DFT results

We ran HSE06 on Y3SeBr4Cl3 in P3m1 and found that its calculated minimum direct band gap is 4.23 eV and its calculated band gap including spin-orbit coupling is 4.14 eV. When Ti2Cu3Al in P63/mmc is calculated with r²SCAN, the stiffness coefficient c11 is 250 GPa, the stiffness coefficient c12 is 93.8 GPa, the stiffness coefficient c13 is 82.2 GPa, the stiffness coefficient c33 is 247 GPa and the stiffness coefficient c44 is 66.3 GPa. When Pd2Cu5Au5 in C2/m is calculated with r²SCAN, the unscreened plasma energy of the conduction electrons is 6.45 eV, the lowest principal unscreened plasma frequency is 5.63 eV, the negative of the ratio of the real to the imaginary part of the permittivity at 633 nm is 0.78, the solar absorptivity of the opaque material is 28 %, the light transmittance τv of a 10 nm layer is 33 % and the hyperbolic spectral bandwidth Δ(ħω) is 0.00 eV. We ran HSE06 on C13H13ClCuN2O2 in P-1 and found that its calculated minimum direct band gap is 2.37 eV. When K3CeNp2Te6 in C2/m is calculated with r2SCAN+rVV10 shifted to the HSE06 gap, the refractive index along c* at a wavelength of 589 nm is 2.43, the index of refraction for b-polarized light (589 nm) is 2.76 and the na(589 nm) is 3.08. When Sr3Cu4 in Cmcm is calculated with r²SCAN, the G-modulus is 17.9 GPa, the modulus of elasticity is 46.7 GPa, the Poisson's ratio ν is 0.30, the mass density is 5.07 g/cc, the bulk modulus B is 38.5 GPa and the universal anisotropy is 0.40. When C12H14Cl2N2O8 in P-1 is calculated with r2SCAN+rVV10, the volume is 10 Å³/atom. Experiment gives C12H14Cl2N2O8 (P-1) a volume of 10.17 Å³/atom (120 K, diffraction). We ran r2SCAN with spin–orbit coupling on RbLiCdO2 in C2/m and found that its bandgap (r2SCAN, SOC included) is 1.73 eV. When SrTiF6 in Fm-3m is calculated with r²SCAN, the effective mass of electrons is 9.50 mₑ. We ran r²SCAN on La2Ni4GaSn3 in P-4m2 and found that its absorption cross section per unit volume of a small sphere in water from 400 to 700 nm is 21 μm²/μm³ and its absorption cross section per unit volume of a small sphere in water from 700 to 1350 nm is 7.8 μm²/μm³. When SrCa2SiO in P4/mmm is calculated with r²SCAN, the ε1 at 633 nm is 8.5 and the imaginary permittivity ε″ at 633 nm is 8.0. When SrMg4Ga in Cmcm is calculated with r²SCAN, the unscreened plasma energy of the conduction electrons is 4.00 eV, the lowest principal unscreened plasma frequency is 3.41 eV, the lowest plasmon excitation energy is 10.90 eV, the negative of the ratio of the real to the imaginary part of the permittivity at 633 nm is 0.29, the solar absorptivity of the opaque material is 32 % and the light transmittance τv of a 10 nm layer is 19 %. When antimony-121 Mössbauer spectra of SrPt2SnSb in P21/m is calculated with r²SCAN, the Sb isomer shift relative to InSb is 1.37 mm/s, the quadrupolar coupling constant at the Sb nucleus is -1.72 mm/s, the EFG tensor eigenvalue Vzz for Sb is 3.92 ×10²¹ V/m² and the Sb-site field-gradient asymmetry parameter is 0.19. When TiNbAs2 in P-3m1 is calculated with r²SCAN (remark: metallic, and in good metals electrons carry most of the heat), the ratio of bulk modulus to shear modulus is 1.86, the speed of sound (longitudinal) is 5.86 km s⁻¹, the transverse wave speed cT is 3.28 km s⁻¹, the vm is 3.65 km s⁻¹, the θD is 416 K and the theoretical minimum κL is 1.0 W/(m·K). When YMgAu2Al2 in P-3m1 is calculated with r²SCAN (remark: metallic, and in good metals electrons carry most of the heat), the ratio of bulk modulus to shear modulus is 2.17, the speed of sound (longitudinal) is 4.36 km s⁻¹, the transverse wave speed cT is 2.33 km s⁻¹, the vm is 2.60 km s⁻¹, the θD is 288 K and the theoretical minimum κL is 0.70 W/(m·K). We ran r²SCAN on BaMgAg2Zn2 in P-3m1 and found that its G-modulus is 19.3 GPa, its modulus of elasticity is 51.2 GPa, its Poisson's ratio ν is 0.33, its mass density is 6.05 g/cc, its bulk modulus B is 48.4 GPa and its universal anisotropy is 1.2. When Cu8AlSi2 in Immm is calculated with r²SCAN, the ε1 at 633 nm is -9.2 and the imaginary permittivity ε″ at 633 nm is 12. When Pd15InSn4 in P4/mmm is calculated with r²SCAN, the density of electronic states at εF is 0.46 per eV per atom. When Ca3Mg4Au4 in Immm is calculated with r²SCAN, the EFG tensor eigenvalue Vzz for Mg is -0.69 ×10²¹ V/m², the Mg-site field-gradient asymmetry parameter is 0.25, the Mg quadrupolar coupling constant CQ (absolute value) is 3.32 MHz and the highest Mg NQR frequency is 0.985 MHz. We ran r²SCAN on Ca3Rh4Al12 in P63/mmc and found that its rhodium 4d occupation number per atom is 8.5, its barycentre of the filled part of the Rh 4d band referenced to the Fermi energy is -3.11 eV, its aluminum 3p occupation number per atom is 2.3 and its barycentre of the filled part of the Al 3p band referenced to the Fermi energy is -3.55 eV. When cubic double perovskite Ba2DyOsO6 is calculated with r2SCAN shifted to the HSE06 gap, the optical absorption coefficient for vertical transitions at a wavelength of 589 nm is 0.00 per μm and the photovoltaic efficiency limit of a 0.5 μm film from direct optical transitions is 6.2 %. When MnInF3 in P-1 is calculated with r2SCAN+U+rVV10, the effective mass of electrons is 0.51 mₑ. When ScMg2Pt3 in P4/mmm is calculated with r²SCAN, the ΔHf is -1.1 eV atom⁻¹. When LuAgSn in P63mc is calculated with r²SCAN, the lutetium 5d occupation number per atom is 2.2, the barycentre of the filled part of the Lu 5d band referenced to the Fermi energy is -2.85 eV, the lutetium 4f occupation number per atom is 14, the barycentre of the filled part of the Lu 4f band referenced to the Fermi energy is -5.82 eV, the silver 4d occupation number per atom is 9.7 and the barycentre of the filled part of the Ag 4d band referenced to the Fermi energy is -5.76 eV. When SrCa(OH)2Br2 in P3m1 is calculated with r²SCAN, the electron density-of-states effective mass is 0.37 mₑ, the effective DOS Nc (T = 300 K) is 5.6e+18 per cm³, the ΔE to next CB is 0.89 eV, the effective mass of holes is 2.6 mₑ, the mh* (DOS) is 4.8 mₑ and the valence-band effective DOS at 300 K is 2.7e+20 per cm³. We ran r2SCAN+rVV10 on RbHg2TcBr8 in P-1 and found that its effective mass of electrons is 4.30 mₑ. When Ta2AuC in R-3m is calculated with r²SCAN, the color coordinate L* is 77, the color coordinate a* is 1, the CIE 1976 b* coordinate is 7 and the chroma C* is 7. We ran r2SCAN shifted to the HSE06 gap on KPaN2 in R-3m and found that its no(589 nm) is 2.61 and its RI at 589 nm (along c) is 2.18. When C4H14CaN2O7 in P-1 is calculated with r2SCAN+rVV10, the average Bader volume of Ca is 11.9 Å3, the average Bader volume of C is 6.3 Å3, the average Bader volume of O is 16.9 Å3, the average Bader volume of N is 13.8 Å3 and the average Bader volume of H is 3.8 Å3. We ran r²SCAN on BaMg3In2 in P63/mmc and found that its volume is 29 Å³/atom. We ran r2SCAN+U on BaNdFe2O5 in Pmma (remark: 4f levels left out; 4f moments left out) and found that its pressure derivative of the band gap is -23.0 meV/GPa, its calculated band gap volume deformation potential is 3.05 eV, its calculated logarithmic volume derivative of the minimum direct bandgap is 3.20 eV, its d ln μ/d ln V of the magnetic moment μ is 0.17 and its bulk modulus B is 133 GPa. When LaW2B6 in Immm is calculated with r²SCAN, the K0 is 250 GPa.